Computed values

Compound  Space group  Case  Functional  Result  experiment
SrPtO3  No. 186  using the SrNiO3 cell parameters  DFT (r2SCAN)  minimum optical phonon frequency ω_min at the Γ point (imaginary modes negative) -36.40 1/cm  -
ordered Ga0.5Al0.5N  No. 59  -  PBEsol+D3(BJ)  calculated direct gap Eg,dir 2.381 eV  -
Ag2GeS3  No. 9  -  hybrid DFT (HSE06)  calculated bandgap energy 1.6 eV  Ag2GeS3 (Cmc21): band gap = 1.98 eV (optical absorption edge)
RuAuZn2  No. 225  using the RuCuZn2 cell parameters  r2SCAN+SOC  average DOS within approximately ±0.2 eV of the Fermi level 0.322 states/eV per atom; avg. Fermi velocity vF 6.307 10⁵ m/s  -
Ca2Zn2GeSn  P-6m2  -  PET-OMat-S (machine-learned potential)  E_form -0.5 eV atom⁻¹  -
HfTi3CN3  No. 221  -  r2SCAN-L  average DOS within approximately ±0.2 eV of the Fermi level 0.368 states/eV per atom  -
ScPtNiSn  No. 216  -  DFT (PBEsol)  minimum optical phonon frequency ω_min at the Γ point (imaginary modes negative) 53.80 1/cm  -
Cu3AgBr4  No. 215  -  MS0  mean atomic volume 24 Å^3/atom  -
CsAgAsCl6  No. 5  -  optB88-vdW  E_form -1.1 eV atom⁻¹  -
BaPb3O4  I4mm  on the lattice of SrPb3O4  hybrid DFT (HSE06)  calculated bandgap energy 2.8 eV  -
Sc2SiO5  Cmc21  -  DFT (r2SCAN)  K0 141 GPa  -
ordered SrNiRuSi1.5Ge0.5  No. 5  -  PET-OMat-S (machine-learned potential)  S-wave velocity of the polycrystalline material 3.059 km s⁻¹; θD from elastic constants 384.7 K  -